According to MACE-MPA-0 (machine-learned potential), Au2In (Cmcm) (remark: doubtful: it relaxed to a cell whose proportions differ from the given one's by over 8%; without LO-TO splitting) has a highest phonon wavenumber at q = 0 (without LO–TO splitting) of 130 cm-1. At the r2SCAN meta-GGA level, Mn₃Ga₂Al (Cmmm) (under +4.5% shear between [010] and [001]) (remark: without LO-TO splitting) shows a highest phonon wavenumber at q = 0 (without LO–TO splitting) of 332 cm-1. According to DFT (PBEsol), RbNbS2 (P-6m2) (remark: without LO-TO splitting) has a highest phonon wavenumber at q = 0 (without LO–TO splitting) of 407 cm-1. At the PET-OMAD-S (machine-learned potential) level, NbGa (Cmcm) (remark: without LO-TO splitting) shows a highest phonon wavenumber at q = 0 (without LO–TO splitting) of 295 cm-1. When InS (Pnnm) is measured, the highest zone-centre phonon is 317.6 cm⁻¹ (single crystal, 300 K, Raman scattering). According to rVV10, InS (P63/mmc) (remark: without LO-TO splitting) has a highest phonon wavenumber at q = 0 (without LO–TO splitting) of 277 cm-1. At the HSE06 hybrid DFT level, CuAl2-type AgIn₂ (at 0.5 gigapascals) (remark: without LO-TO splitting) shows a highest phonon wavenumber at q = 0 (without LO–TO splitting) of 179 cm-1. At the HSE06 hybrid DFT level, BaCa4Cd (P4/mmm) (+1.5% biaxial strain in the (001) plane) (remark: without LO-TO splitting) shows a highest phonon wavenumber at q = 0 (without LO–TO splitting) of 166 cm-1. According to Stillinger-Weber (force field), ordered CdS₀.₅Se₀.₂₅Te₀.₂₅ (Amm2) (remark: without LO-TO splitting) has a highest phonon wavenumber at q = 0 (without LO–TO splitting) of 364 cm-1. According to rVV10, Sn3MgO4 (Amm2) (+1.5% shear strain between [010] and [100]) (remark: without LO-TO splitting) has a highest phonon wavenumber at q = 0 (without LO–TO splitting) of 547 cm-1. According to r2SCAN meta-GGA, YTi2Ru3 (P4/mmm) (remark: without LO-TO splitting) has a highest phonon wavenumber at q = 0 (without LO–TO splitting) of 354 cm-1. At the rVV10 level, WMo2STe3Se2 (Cm) (+3% biaxial strain in the (001) plane) (remark: without LO-TO splitting) shows a highest phonon wavenumber at q = 0 (without LO–TO splitting) of 337 cm-1. According to DFT (PBEsol), NbPtGe (P63mc) (remark: without LO-TO splitting) has a highest phonon wavenumber at q = 0 (without LO–TO splitting) of 233 cm-1. According to r2SCAN meta-GGA, GeC (R3m) (remark: without LO-TO splitting) has a highest phonon wavenumber at q = 0 (without LO–TO splitting) of 790 cm-1. At the DFT-LDA level, K₂CdBr₂Cl₂ (C2/m) (biaxially strained by -0.75% in the (001) plane) (remark: without LO-TO splitting) shows a highest phonon wavenumber at q = 0 (without LO–TO splitting) of 241 cm-1. At the HSE06 hybrid DFT level, ZrTiZn4 (F-43m) (remark: without LO-TO splitting) shows a highest phonon wavenumber at q = 0 (without LO–TO splitting) of 289 cm-1. According to r2SCAN meta-GGA, V₂O (P3̄m1) (remark: without LO-TO splitting) has a highest phonon wavenumber at q = 0 (without LO–TO splitting) of 498 cm-1. According to DFT (PBEsol), SrMgNiGa (R3m) (remark: without LO-TO splitting) has a highest phonon wavenumber at q = 0 (without LO–TO splitting) of 260 cm-1. According to DFT (PBEsol), Ga3Al2BAs6 (P3m1) (remark: without LO-TO splitting) has a highest phonon wavenumber at q = 0 (without LO–TO splitting) of 620 cm-1. According to DFT (PBEsol), HfPtPdZn (I4̄m2) (remark: without LO-TO splitting) has a highest phonon wavenumber at q = 0 (without LO–TO splitting) of 188 cm-1. At the PET-MAD-S 1.6 (machine-learned potential) level, ScSbS2 (P1) (on the lattice of ScBiS2) (remark: doubtful; without LO-TO splitting) shows a highest phonon wavenumber at q = 0 (without LO–TO splitting) of 344 cm-1. According to SevenNet-l3i5 (machine-learned potential), Hf₂Mn₃Fe (R3̄m) (+2% strain along the [0001] axis, no transverse cell relaxation) (remark: without LO-TO splitting) has a highest phonon wavenumber at q = 0 (without LO–TO splitting) of 264 cm-1. At the MACE-MPA-0 (machine-learned potential) level, Ta2W2CN3 (P3m1) (remark: without LO-TO splitting) shows a highest phonon wavenumber at q = 0 (without LO–TO splitting) of 504 cm-1. According to DFT (PBEsol), Ti₄Fe (I4/m) (biaxially strained by -0.8% in the (001) plane) (remark: without LO-TO splitting) has a highest phonon wavenumber at q = 0 (without LO–TO splitting) of 289 cm-1. At the r2SCAN meta-GGA level, PbZn₂Te₃ (Imm2) (keeping the HgZn₂Te₃ lattice) (remark: without LO-TO splitting) shows a highest phonon wavenumber at q = 0 (without LO–TO splitting) of 209 cm-1.